Sr2Ti2Sb2OF2 (I4/mmm): calculated and measured properties

Debye temperature. Calculations give 352 K with DFT-r2SCAN. Measurements give 249 K (calorimetric, low-temperature heat capacity fit).

Lattice constant a. Calculations give 4.111 Å with DFT-PBE and 4.099 Å with DFT-r2SCAN. Experiment gives 4.109 Å.

Lattice constant c. Calculations give 21.07 Å with DFT-r2SCAN and 21.29 Å with DFT-PBE. Experiment gives 20.886 Å.